Calculated properties

rhombohedral WZnO₃ (space group R-3c); GGA-PBE; V/N: 11.0 Å3/atom
W2MoN3 (space group Amm2); PET-OMAD-S (machine-learned potential); V/N: 10.0 Å3/atom
hexagonal GaInS₂ (space group P-6m2); PET-OMAD-S+D3(BJ) (machine-learned potential); V/N: 22.4 Å3/atom
tetragonal Al₂FeLa₃O₉ (space group P4/mmm), biaxially strained by -2.4% in the (001) plane; GGA-PBEsol; V/N: 10.5 Å3/atom
InAg3O2 (space group Cmme), at 8 GPa; GGA-PBEsol; V/N: 15.3 Å3/atom
HfSiC2 (space group R3m); PET-OMAD-S (machine-learned potential); V/N: 13.0 Å3/atom
orthorhombic NbTiO₄ (space group Pmma); r²SCAN; V/N: 18.2 Å3/atom
orthorhombic Hf₅Ta₃Si₈ (space group Pmm2); GGA-PBE; V/N: 17.2 Å3/atom
monoclinic AlGa₃O₆ (space group Cm), +1.5% [001] uniaxial strain; LDA; V/N: 10.3 Å3/atom
Ba2LaCu3O7 (space group Pmmm); PET-OMAD-S (machine-learned potential); V/N: 13.6 Å3/atom
orthorhombic Ni₂IrFe (space group Pmm2); CHGNet 0.3.0 (machine-learned potential); V/N: 11.8 Å3/atom
In3Ga2AlSb6 (space group P3m1), P3m1 order with 0% unlike pairs; GGA-PBEsol; V/N: 31.7 Å3/atom
hcp Ag (space group P63/mmc), -1% uniaxial strain along [0001]; SCC-DFTB (tight binding); V/N: 19.2 Å3/atom [experimental value: unstrained Ag (P63/mmc): volume 17.81 Å³/atom (diffraction)]
CoNi4Cu5 (space group P-6m2), at 10 GPa; GGA-PBEsol; V/N: 10.3 Å3/atom
CdZn3S2Se2 (space group P3m1), at 2 GPa; PET-OMAD-S (machine-learned potential); V/N: 21.4 Å3/atom
tetragonal TiO₂ (space group P4₂nm); GGA-PBE; V/N: 10.7 Å3/atom [experimental value: TiO2 (P42/mnm): volume 10.39 Å³/atom (diffraction)]